At the DFT (PBEsol) level, MgBe2Zn2S5 [R3m] shows a theoretical band gap of 2.7 eV.
At the r2SCAN+rVV10 level, LaMnSbO6 [P312] shows an energy of formation of -2.5 eV per atom.
At the PET-OMat-S (machine-learned potential) level, In2AgSn2Co3 [R3m, no. 160] shows an energy of formation of 0.2 eV per atom.
According to BEEF-vdW, Li2PdBr6 [R-3] has a volume of 28 Å³ per atom.
According to hybrid DFT (HSE06), hexagonal LiO [P63/mmc] (+0.75% uniaxial strain along [1-100]) has a theoretical band gap of 4.6 eV. In the lab, unstrained LiO (P63/mmc) shows an optical gap of 3.0 eV (powder, 295 K, UV/Vis diffuse reflectance).
According to HISS, C2As2F12N2Te4 [P2_1/c, no. 14] (remark: doubtful) has a hole mass (harmonic mean over directions) of 4.611 m_e.
According to SevenNet-l3i5 (machine-learned potential), double perovskite barium manganese tungstate (remark: not the ground state) has a bulk modulus of 123 GPa.
According to DFT (r2SCAN), CaCu2Sn2 [C2/m] has a shortest distance from Sn to another atom of 2.595 Å.
At the DFT (r2SCAN) level, CaN6 [Fddd] (-3.6% biaxial strain in the (100) plane) shows a volume of 13 Å³ per atom.
At the vdW-DF-C09 level, Sn3Au3AgIn2 [P3m1, no. 156] shows a volume of 24 Å³ per atom.
According to hybrid DFT (HSE06), TiCuLa3S7 [P6_3, no. 173] has an elastic constant C33 of 83.52 GPa, an elastic constant C44 of 31.02 GPa, a Poisson's ratio (Hill average) of 0.297, a longitudinal speed of sound in a polycrystal of 4.778 km/s, a transverse speed of sound in a polycrystal of 2.567 km/s and an elastic Debye temperature of 300.4 K.
At the hybrid DFT (HSE06) level, AgScTe2 [P3m1, no. 156] shows an elastic constant C33 of 79.51 GPa, an elastic constant C44 of 12.40 GPa, a Poisson's ratio (Hill average) of 0.352, a longitudinal speed of sound in a polycrystal of 3.486 km/s, a transverse speed of sound in a polycrystal of 1.668 km/s and an elastic Debye temperature of 181.1 K.
At the mBJ level, ordered CdS0.8Se0.2 [I4/m, no. 87] shows an onset of strong absorption (10 per μm) of 3.403 eV, a reflectance at 589 nm of 21.55 %, a refractive index at 589 nm of 2.733, an extinction coefficient at 589 nm of 0.002, a refractive index at 193 nm of 1.769 and an extinction coefficient at 193 nm of 1.740.
At the TASK level, C2H18CdN2O12S2 [P-1, no. 2] (at 1 GPa) shows a theoretical band gap of 7.3 eV.
According to DFT (r2SCAN), Hg2Cu4SiGeS8 [Amm2, no. 38] has a hole mass (harmonic mean over directions) of 0.343 m_e.
At the rVV10 level, C16H4Cl4N4 [P-1] (+0.5% biaxial strain in the (010) plane) shows an energy relative to the unstrained cell of 0.027 meV/atom and a mean in-plane stress, positive in tension of 0.071 GPa.
At the HSE06+D3(BJ) level, C32H34N2O2S2 [P-1, no. 2] (at 3 GPa) (remark: doubtful: the cell isn't fully relaxed) shows a lowest optical phonon at the zone centre (negative if imaginary) of 49.73 cm⁻¹.
At the rVV10 level, CS2 (carbon bisulfide) [P4_2/mnm, no. 136] (at 0.5 GPa) shows an elastic constant C11 of 11.23 GPa, an elastic constant C12 of 11.02 GPa, an elastic constant C13 of 9.31 GPa, an elastic constant C33 of 15.81 GPa and an elastic constant C44 of 4.29 GPa.
According to PET-OMat-S (machine-learned potential), MgMnRu4Ga2 [P4/mmm] (P4/mmm order with 67% unlike pairs) has a volume of 14 Å³ per atom.
According to DFT (PBEsol), In3Sb2As [I4/mmm, no. 139] has an energy of formation of 0.0 eV per atom.
At the WC level, AgAlS2 [R-3m] shows a theoretical band gap of 1.7 eV. Experiment gives AgAlS2 (I-42d) a band gap of 3.19 eV (the energy of the direct band-edge exciton, at 300 K, by thermoreflectance spectroscopy, on a single crystal).
At the PET-OMat-S (machine-learned potential) level, Ir3Ti5 [Im-3m, no. 229] shows a bulk modulus of 189 GPa.
At the rVV10 level, β-oxygen [R-3m, no. 166] (ε_biax = +2% in the (0001) plane) shows a mean electron mass of 3.11 electron masses.
According to DFT (PBEsol), Pb3SnZn2Rh8Fe2 [I4/mmm, no. 139] has a lattice constant a of 5.942 Å, a lattice constant c of 13.83 Å, a density of 12.28 g/cm³, a mean distance to the nearest neighbour of 2.703 Å, a shortest distance from Pb to its first shell of neighbours of 2.728 Å and a longest distance from Pb to its first shell of neighbours of 2.971 Å.
According to DFT (PBEsol), MnCuRbTe2 [I-4m2, no. 119] (uniaxial [001] strain of -1.2%) has a volume of 27 Å³ per atom.
According to evGW0@PBEsol, gahnite (zinc aluminate) has a theoretical smallest direct gap of 6.920 eV.
At the DFT (r2SCAN) level, Al2InAs3 [Imm2, no. 44] (uniaxial [001] strain of -1%) shows a hole mass (harmonic mean over directions) of 0.247 m_e, an energy relative to the unstrained cell of 0.530 meV/atom and a uniaxial stress, positive in tension of -0.689 GPa.
According to DFT (r2SCAN), AlGa4P2As3 [Imm2, no. 44] (ε_biax = +1.2% in the (010) plane) has a hole mass (harmonic mean over directions) of 0.199 m_e, a median energy of the optical transitions of 4.599 eV, an energy relative to the unstrained cell of 3.189 meV/atom and a mean in-plane stress, positive in tension of 2.021 GPa.
According to hybrid DFT (HSE06), Al6NiPtTi4 [Imm2, no. 44] (ε_biax = -0.5% in the (001) plane) has a density of states within about 0.4 eV of the Fermi level of 0.462 states/eV per atom, an energy relative to the unstrained cell of 0.546 meV/atom and a mean in-plane stress, positive in tension of -1.232 GPa.
According to DFT (PBEsol), SrGeS2O8 [R-3m, no. 166] has a volume of 12 Å³ per atom.
At the DFT (PBEsol) level, Au9InSn2 [P4/mmm] shows a density of states within about 0.4 eV of the Fermi level of 0.348 states/eV per atom.
At the DFT (r2SCAN) level, Pd2BaS4 [P2_1/m, no. 11] (ε_biax = +1.6% in the (001) plane) shows a mean electron mass of 1.02 electron masses.